Calculated properties

barium triselenide [No. 63], S incorporated on the Se sublattice (4-fold site), doped with 16.7% sulfur; HSE06 hybrid DFT; computed largest Eg near the Fermi energy: 1.317 eV; computed electronic gap between occupied and empty levels: 1.317 eV [experiment: undoped BaSe3 (P-421m): band gap 1.6 eV (powder, optical absorption edge)]